{"formula": "Ca2Ni21B6", "sg": "Fm-3m", "xc": "DFT (PBE)", "atomic volume [Å³ per atom]": 10.4}
{"formula": "magnetite (Fe₃O₄)", "xc": "DFT (PBEsol)", "atomic volume [Å³ per atom]": 10.1, "expt.": "volume 10.56 Å³/atom (diffraction)"}
{"formula": "ZnInAs", "sg": "No. 216", "xc": "DFT (PBEsol)", "atomic volume [Å³ per atom]": 23.1}
{"formula": "kesterite-type SnZnCu₂S₄", "xc": "r2SCAN meta-GGA", "atomic volume [Å³ per atom]": 19.8, "expt.": "volume 20.02 Å³/atom (293 K, diffraction)"}
{"formula": "CsNaF2", "sg": "R-3m", "case": "+0.5% biaxial strain in the (0001) plane", "xc": "PET-OMAD-S+D3(BJ) (machine-learned potential)", "atomic volume [Å³ per atom]": 18.0}
{"formula": "L12 Pd3Pt", "sg": "Pm-3m", "xc": "DFT (PBE)", "atomic volume [Å³ per atom]": 15.3}
{"formula": "SnLa₂N₂S₂", "sg": "No. 187", "case": "1 GPa", "xc": "revPBE+D3(BJ)", "atomic volume [Å³ per atom]": 20.3}
{"formula": "Cd4SeTe3", "sg": "Pmm2", "xc": "Stillinger-Weber (force field)", "atomic volume [Å³ per atom]": 32.3}
{"formula": "K₂Cs", "sg": "No. 194", "xc": "PW91", "atomic volume [Å³ per atom]": 72.1, "expt.": "volume 87.50 Å³/atom (diffraction)"}
{"formula": "In₂Ti₄CO", "sg": "No. 164", "case": "(0001) biaxial strain, ε = -1%", "xc": "MACE-MPA-0 (machine-learned potential)", "atomic volume [Å³ per atom]": 14.7}
{"formula": "NaBiTi2O6", "sg": "P4/mmm", "xc": "DFT (PBEsol)", "atomic volume [Å³ per atom]": 11.5}
{"formula": "GaInCu₂O₄", "sg": "No. 10", "xc": "DFT (PBEsol)", "atomic volume [Å³ per atom]": 12.3}
{"formula": "tetragonal perovskite TiBaO₃", "case": "(100) biaxial strain, ε = -0.5%", "xc": "DFT (PBEsol)", "atomic volume [Å³ per atom]": 12.6, "expt.": "unstrained TiBaO3 (P4mm): volume 12.86 Å³/atom (diffraction)"}
{"formula": "Ga₃ScO₆", "sg": "No. 146", "xc": "MACE-MPA-0+D3(BJ) (machine-learned potential)", "atomic volume [Å³ per atom]": 10.3}
{"formula": "YCrO3", "sg": "Pnma", "case": "spins ferromagnetic", "xc": "DFT (PBE)", "atomic volume [Å³ per atom]": 11.2}
{"formula": "Mg2TiSiO6", "sg": "R3", "xc": "DFT (PBEsol)", "atomic volume [Å³ per atom]": 9.5}